Simulation summary

We ran TPSS on RaAs2O6 (P-31m) and found that its CBM effective mass is 0.41 m₀.

When the zirconium platinum sulfide ZrPtS4 (P2/m) (under uniaxial strain of -0.5% in the [001] direction) is calculated with rVV10, the calculated minimum direct energy gap is 0.834 eV.

When the iridium germanide IrGe (C2/m) is calculated with optPBE-vdW, the electronic DOS in a window of about ±0.2 eV centered on the Fermi energy is 0.361 states/eV per atom.

We ran PBEsol on the zinc aluminum boride ZnAl2B6 (P6/mmm) and found that its ΔEf is 0.03 eV/atom.

When the strontium rhodium iridium germanide SrRhIrGe2 (I-4m2) is calculated with PBEsol, the ΔEf is -0.73 eV/atom.

When ZrTiFe2Ir2In2 (P-4m2) is calculated with HSE12, the calculated band-gap energy is 1.52 eV.

We ran PBEsol+D3(BJ) on C8H6S2 (P21/c) (under +2.4% shear between [001] and [010]) and found that its calculated minimum direct energy gap is 2.574 eV.

We ran r2SCAN+D3(BJ) on TaMo3Se6Te2 (Cm) (under uniaxial strain of +2% in the [100] direction) and found that its V/N is 22.4 Å³ per atom.

We ran DSH on Sn4H8N2S2 (C2/c) (+2% (001) biaxial strain, out-of-plane dimension fixed) and found that its calculated band-gap energy is 3.65 eV.

When Bi2Ga2S3Te3 (R3m) is calculated with vdW-DF-cx, the electronic DOS in a window of about ±0.2 eV centered on the Fermi energy is 0.063 states/eV per atom.

We ran r2SCAN on the barium calcium cadmium antimonide BaCaCdSb2 (Cmc21) (under uniaxial strain of +3% in the [100] direction) and found that its V/N is 33.9 Å³ per atom.

We ran PBEsol on the barium strontium lead selenide BaSrPb2Se4 (P2/m) and found that its ΔEf is -1.28 eV/atom.

We ran r2SCAN+rVV10+SOC on Nb2Sn3S10 (C2/m) (remark: doubtful: it includes the strain energy of another functional's geometry) and found that its ΔEf is -0.81 eV/atom.

When the cobalt silver silicide Co2AgSi4 (R-3m) is calculated with PET-OMat-S (machine-learned potential), the ΔEf is -0.28 eV/atom.

When the manganese cobalt aluminum germanide Mn2Co4AlGe (R-3m) is calculated with HSE06, the total magnetic moment per atom is 1.78 μB/atom.

When Cd3Zn2S3Te2 (I-4m2) is calculated with r2SCAN, the V/N is 26.6 Å³ per atom.

Measurements on Nb3SnS6 (P6322) find a = 5.778, c = 14.394 Å (single crystal, single-crystal X-ray diffraction). Measurements on Nb3SnS6 (hexagonal, Sn-intercalated NbS2) find a density of 4.707 g/cm³ (calculated from X-ray cell). We ran r2SCAN on the niobium tin sulfide Nb3SnS6 (P6322) and found that its unit cell dimension a is 5.826 Å, its c lattice constant is 14.47 Å, its mass density is 4.605 g/cm³ and its ⟨dNN⟩ is 2.513 Å.

When intermetallic Ti5WMn4 (P4/mmm) is calculated with LDA, the electronic DOS in a window of about ±0.2 eV centered on the Fermi energy is 1.159 states/eV per atom.

When the magnesium aluminum zirconium oxide MgAl2ZrO6 (P-3m1) is calculated with SevenNet-0 (machine-learned potential), the Voigt–Reuss–Hill shear modulus is 65.66 GPa, the aggregate Young's modulus Y (VRH) is 174.6 GPa, the elastic tensor component C11 is 236.3 GPa, the elastic tensor component C12 is 108.9 GPa, the elastic tensor component C13 is 152.8 GPa and the elastic tensor component C33 is 243.0 GPa.

When Ni5CuAl4 (P4/mmm) is calculated with r2SCAN, the ΔEf is -0.56 eV/atom.

We ran r2SCAN on Zr2O (P-3m1) (on the lattice of Ti2O) and found that its electronic DOS in a window of about ±0.2 eV centered on the Fermi energy is 0.427 states/eV per atom and its avg. Fermi velocity vF is 4.278 10⁵ m/s.

When intermetallic WMnFeZn (F-43m) (lattice parameters set to WMnFeAl values) is calculated with WC, the electronic DOS in a window of about ±0.2 eV centered on the Fermi energy is 0.878 states/eV per atom, the avg. Fermi velocity vF is 1.807 10⁵ m/s, the spin polarization P close to the Fermi level is -80.98 % and the largest local magnetic moment (spin contribution) is 0.655 μ_B.

When BaBiSbB2O7 (R3) is calculated with r2SCAN, the CBM effective mass is 0.62 m₀.

We ran r2SCAN on intermetallic Nb6MnAl (Pm-3) and found that its V/N is 16.8 Å³ per atom.

When the zinc bismuth phosphide ZnBiP (P3m1) is calculated with rSCAN, the electronic DOS in a window of about ±0.2 eV centered on the Fermi energy is 0.366 states/eV per atom and the avg. Fermi velocity vF is 8.251 10⁵ m/s.

When Pb2BO3Br (P321) is calculated with r2SCAN, the incompressibility is 33 GPa.

Experiment gives C30H18 (C2/c) a = 22.535, b = 5.356, c = 16.749 Å (173.15 K, X-ray diffraction, on the paper's own axes). When C30H18 (C2/c) is calculated with HSE06+D3, the unit cell dimension a is 22.53 Å, the unit-cell edge length b is 5.326 Å, the c lattice constant is 16.75 Å, the mass density is 1.267 g/cm³, the ⟨dNN⟩ is 1.148 Å and the lattice angle β of the conventional cell is 99.12 deg.

We ran PBEsol on intermetallic Cu3Co5 (Pmm2) (lattice parameters set to Rh3Co5 values) and found that its ⟨dNN⟩ is 2.467 Å and its mean Cu-site bond distance (CN = 12) is 2.561 Å.

When Pd2Si3 (P-4c2) is calculated with optB88-vdW (remark: doubtful: it includes the strain energy of another functional's geometry), the ΔEf is -0.05 eV/atom.

When intermetallic CoNi4Ag3 (P4mm) (+3% (100) biaxial strain, out-of-plane dimension fixed) is calculated with EAM (force field), the strain-induced change in total energy is 18.47 meV per atom and the average in-plane stress (tensile positive) is 6.736 GPa.

When Y3GaO6 (Cmc21) (+2% biaxial strain in the (001) plane) is calculated with r2SCAN, the CBM effective mass is 0.47 m₀.

We ran rVV10 on Si2HCl5 (P21/c) (under uniaxial strain of +3.6% in the [001] direction) and found that its calculated band-gap energy is 4.63 eV.